Compound	Symmetry	System	Functional	Remark	Result	experiment
AuPd2Te6	No. 162	P-31m ordered phase, 67% dissimilar pairs	HSE	-	electronic DOS in a window of about ±0.4 eV centered on the Fermi energy 0.430 states/eV per atom	-
MoLaSbO6	No. 149	-	LDA	doubtful: it includes the strain energy of another functional's geometry	formation enthalpy -2.50 eV/atom	-
Sn3Rh2RuU3	No. 174	-	BEEF-vdW	-	net magnetization 0.69 μ_B/atom	-
CuTe5	Cmmm	-	GGA-PBEsol	-	average volume per atom 28.4 Å3/atom	-
CaLaCo4As4	P4/mmm	-	LDA	-	net magnetization 0.30 μ_B/atom	-
ordered Hf0.8Zr0.2SSe	No. 156	-	r2SCAN+rVV10+SOC	doubtful: it includes the strain energy of another functional's geometry	formation enthalpy -1.71 eV/atom	-
Co2CaAsP	No. 107	-	r²SCAN	-	net magnetization 0.28 μ_B/atom	-
C2H5N3O3	No. 9	pressurized to 1 GPa	r2SCAN+D3(BJ)	-	average volume per atom 7.7 Å3/atom	C2H5N3O3 (Cc) at ambient pressure: volume 8.42 Å³/atom (77 K, diffraction)
Sr2ZrTiO6	C2/m	-	GGA-PBEsol	-	formation enthalpy -3.31 eV/atom	-
Al4Pd2Mn	No. 166	-	HSE	-	electronic DOS in a window of about ±0.2 eV centered on the Fermi energy 0.209 states/eV per atom; spin polarisation near the Fermi level 27.70 %; maximum site-projected spin moment 3.921 μB	-
TaLaO4	No. 36	under +1.5% shear between [001] and [100]	r²SCAN	doubtful	harmonic mean of the directional hole effective masses 2.553 m0	-
Mn3Ta5	P4/mmm	-	GGA-PBEsol	doubtful	absorption index k at 589 nm 4.405	-
RhAl	No. 12	-	GGA-PBEsol	-	average volume per atom 14.7 Å3/atom	-
Co2RhIr3W4	No. 5	-	MACE-MPA-0 (machine-learned potential)	-	formation enthalpy -0.12 eV/atom	-
V4Co5Bi5	I-4	-	OFR2	doubtful: it includes the strain energy of another functional's geometry	formation enthalpy 0.05 eV/atom	-
HfWMn4	F-43m	+1.5% uniaxial strain along [111]	PET-OMAD-S (machine-learned potential)	-	strain-induced change in total energy 1.473 meV per atom; stress along the uniaxial loading direction (positive for tension) 2.392 GPa	-
ordered CdS0.75Se0.25	No. 6	-	GGA-PBEsol	-	ΔE vs. Pmn21 order 2.084 meV per atom	-
ZrAlAgSe4	No. 82	-	SCAN	-	me* 0.83 m0	-
Al2PtCo	No. 146	-	PBEsol+DMFT	-	calculated VBM–CBM gap 0.00 eV	-
TiW6Ta	No. 123	-	rev-vdW-DF2	-	average volume per atom 16.0 Å3/atom	-
CuCoRhW	No. 216	-	HSE	-	formation enthalpy 0.03 eV/atom	-
Ag3AlGa2S6	P31c	-	r²SCAN	-	average volume per atom 18.7 Å3/atom	-
SnTe3	No. 129	initialized in the P4/nmm phase	BEEF-vdW	-	formation enthalpy -0.09 eV/atom	-
BN	Fmm2	-	TASK	-	me* 0.47 m0	-